First-principles data

Task: estimate the r²SCAN result for Fe₃La₄O₁₀ in I4/mmm (remark: doubtful: it includes the strain energy of another functional's geometry).
Answer: ΔH_f -2.82 eV/atom

Q: What does PET-OMat-S (machine-learned potential) give for Nb3Mo2N5 in C2/m?
A: The volume is 10.7 A^3/atom.

Task: estimate the EAM (force field) result for Mg3Au in P63/mmc (+0.8% biaxial strain in the (0001) plane).
Answer: volume 23.0 A^3/atom
Experiment gives unstrained Mg3Au (P63/mmc) a volume of 19.72 Å³/atom (diffraction).

Q: What does GGA-PBEsol give for IrCo2Ni in P-6m2 (on the lattice of FeCo2Ni)?
A: The c-axis Drude plasma frequency is 5.097 eV, the (ρλ)_avg over directions is 5.284 10⁻¹⁶ Ω m², the resistivity–mean free path product in the basal plane is 4.843 10⁻¹⁶ Ω m² and the bulk resistivity × MFP, c direction is 6.460 10⁻¹⁶ Ω m².

Q: What does DFT-LDA give for HfTe2 in P-3m1?
A: The volume is 27.5 A^3/atom.

Task: estimate the GGA-PBEsol result for SnHfSr₂O₆ in P4/mmm (at 6 GPa).
Answer: volume 13.2 A^3/atom

Q: What does PET-OMat-S (machine-learned potential) give for MoFeCuMg in P4mm?
A: The volume is 14.4 A^3/atom.

Task: estimate the r²SCAN result for GaCaLi in P6̄m2 (-1.6% biaxial strain in the (0001) plane).
Answer: volume 22.7 A^3/atom

Task: estimate the GW (G0W0 from PBE) result for NiAs-type MgTe in P63/mmc.
Answer: calculated min. direct gap 3.018 eV
When MgTe (zincblende, F-43m) is measured, the band gap is 3.4 eV (direct, low temperature).

Task: estimate the GGA-PBEsol result for ZnCdSrAs₂ in P3m1 (+3% biaxial strain in the (0001) plane).
Answer: relative change in the (0001) interplanar spacing -2.195 %

Q: What does PET-OMat-S (machine-learned potential) give for Al₂YInN₄ in Pm?
A: The ΔH_f is -1.01 eV/atom.

Task: estimate the GGA-PBE result for Co₃Fe₃S₈ in R3̄m.
Answer: lattice parameter a 6.512 Å, lattice parameter c 16.65 Å, mass per unit volume 4.896 g/cm³, mean nearest-neighbour distance 2.163 Å, smallest first-neighbour distance of sulfur 2.114 Å and maximum distance from S to its first-shell neighbors 2.300 Å

Task: estimate the GGA-PBE result for CoNi₃B₄ in Pm (remark: doubtful: it includes the strain energy of another functional's geometry).
Answer: ΔH_f -0.26 eV/atom

Q: What does GGA-PBEsol give for SnGeSi₂O₈ in Immm (+3% shear strain between [001] and [100]) (remark: without LO-TO splitting)?
A: The highest-frequency Γ mode without LO–TO splitting is 879 1/cm.

Task: estimate the GGA-PBE result for yttrium hexaboride in Pm3̄m.
Answer: mass per unit volume 3.720 g/cm³, mean nearest-neighbour distance 1.826 Å, lattice parameter a 4.094 Å and mean Y-site bond distance (CN = 24) 3.007 Å
In experiments on it, the density is 3.72 g/cm³ (cubic, theoretical density) and a = 4.1 Å (cubic).

Q: What does GGA-PBEsol give for Cr₂Cu₂PAs in P4mm (+5.4% shear strain between [110] and [001])?
A: The mean nearest-neighbour distance is 2.367 Å, the smallest first-neighbour distance of copper is 2.391 Å and the maximum distance from Cu to its first-shell neighbors is 3.007 Å.